Calculations on hexagonal BiI3 (space group P6_3/mcm, No. 193) with r2SCAN+rVV10 yield a total magnetic moment per atom of 0.0 μ_B/atom.
Calculations on α-LiAlH4 (space group P21/c) with derived from r2SCAN and from the RPA on formation and cohesion (on PBE's orbitals) yield a RPA correction to the formation energy of -0.01 eV per atom.
With r2SCAN meta-GGA, we obtain for tetragonal La2FeSb4 (space group P-4m2, No. 115) a maximum local magnetic moment of 2.86 μ_B, a J_s of 0.00 T and a magnitude of the spin polarisation P at the Fermi energy of 0.0 %.
In experiments on Sm3GaO6 (Cmc21), the volume is 14.28 Å³/atom (diffraction). Calculations on Sm3GaO6 (space group Cmc21) with HSE06 hybrid DFT yield a V/N of 14 A^3/atom.
With r2SCAN+U, we obtain for monoclinic NaFeVO4 (space group Pc, No. 7) a V/N of 12 A^3/atom.
Calculations on monoclinic LaNiGeH (space group Cc, No. 9) with DFT (PBE) yield a ρ of 6.84 g/cm3, an energy relative to competing phases of 27 meV/atom, an atomization energy per atom of 4.39 eV per atom and a DOS at E_F of 0.74 per eV per atom.
Experiment gives B4C (R-3m) a band gap of 2.0 eV (icosahedral). With r2SCAN+rVV10, we obtain for rhombohedral B4C (space group R-3m) a calculated smallest direct gap of 1.82 eV.
Calculations on NaMg(SO4)F (space group C2/c) with HSE06 hybrid DFT yield a calculated band-gap energy of 7.8 eV.
Calculations on rhombohedral Lu2Mg17 (space group R-3m, No. 166) with r2SCAN meta-GGA yield a ΔH_f of 0.0 eV per atom.
Calculations on rhombohedral VMo2C2 (space group R-3m, No. 166) with r2SCAN meta-GGA yield a total magnetic moment per atom of 0.0 μ_B/atom.
Calculations on trigonal Gd3CNH2 (space group P-3m1, No. 164) with r2SCAN+rVV10 yield a ρ of 7.97 g/cm3, an energy relative to competing phases of 98 meV/atom, an atomization energy per atom of 5.17 eV per atom and a DOS at E_F of 0.07 per eV per atom.
Calculations on tetragonal Ag2MnGaTe4 (space group I-4, No. 82) with r2SCAN meta-GGA yield a maximum local magnetic moment of 4.19 μ_B, a J_s of 0.19 T, a magnitude of the spin polarisation P at the Fermi energy of 100 % and a ferromagnetic stabilization energy relative to the lowest competing magnetic order of 61 meV per magnetic atom.